| Compound | Space group | System | Method | Remark | Result | experiment |
|---|---|---|---|---|---|---|
| tetragonal HfZr3S8 | I-42m | - | SCAN | doubtful: it includes the strain energy of another functional's geometry | formation energy per atom -1.58 eV per atom | - |
| monoclinic PbCd3Se2Te2 | Pm | ε_biax = -2.4% in the (010) plane, all other strains zero | DFT-PBE | - | mean nearest-neighbour distance 2.739 angstrom; shortest Te–neighbor distance in the first coordination shell 2.782 angstrom; distance from tellurium to the furthest atom in its first coordination sphere 3.103 angstrom | - |
| monoclinic ScCu3Ga2O6 | C2/m | - | DFT (r2SCAN) | - | effective mass of electrons 0.59 m_e | - |
| Pd4GeSi | C2/m | - | DFT-PBEsol | - | atomic volume 15.6 Å³/atom | - |
| 2H-WS2 | P6_3/mmc | - | rev-vdW-DF2 | - | lattice constant a 3.170 angstrom; c-axis lattice parameter 12.40 angstrom; ρ 7.629 g/cm³; mean nearest-neighbour distance 2.416 angstrom | a = 3.154, c = 12.362 Å (tungstenite), density 7.7325 g/cm³ (molybdenite, 299 K, X-ray diffraction) |
| monoclinic MgHgCd3S5 | Cm | in the MgHgZn3S5 lattice | DFT-PBEsol | - | mean nearest-neighbour distance 2.379 angstrom; mean distance d_avg of the 4 nearest atoms from the Cd site 2.404 angstrom | - |
| α-cristobalite SiO2 | P4_12_12 | - | DFT-PBEsol | - | energy difference ΔE with respect to the P43212 phase 0.00 meV atom⁻¹ | - |
| orthorhombic Cd3Zn3C2S2 | Cmm2 | - | PET-MAD-S 1.6 (machine-learned potential) | - | B0 74 GPa | - |
| tetragonal RuMoS5 | I4mm | - | LAK | - | N(E) within ~0.2 eV of EF 0.947 states/eV per atom | - |
| hexagonal Cu2Cd | P6_3/mmc | +2% strain applied along the [11-20] axis | PET-OMat-S (machine-learned potential) | - | atomic volume 14.9 Å³/atom | - |
| GeS | - | sheet | PBE0@PBE | - | computed minimum direct band gap 3.165 eV | - |
| InGaNSb | R3m | - | DFT-PBE | - | atomic volume 22.5 Å³/atom | - |
| orthorhombic SrZn2 | Cmmm | - | SCAN | doubtful: it includes the strain energy of another functional's geometry | formation energy per atom -0.27 eV per atom | - |
| hexagonal Lu8Te | P-62m | -2% strain applied along the [11-20] axis | DFT-PBE | - | atomic volume 28.4 Å³/atom | unstrained Lu8Te (P-62m): volume 28.74 Å³/atom (diffraction) |
| trigonal NbSiC2 | P3m1 | - | DFT (r2SCAN) | - | N(E) within ~0.2 eV of EF 0.589 states/eV per atom; ⟨vF⟩ 2.942 10⁵ m/s | - |
| orthorhombic MgCdZn2O4 | Pmm2 | ε_biax = -3% in the (100) plane, all other strains zero | DFT (LDA) | - | energy relative to the unstrained structure 24.09 meV atom⁻¹; average of the two in-plane principal stresses (tension taken as positive) -10.64 GPa | - |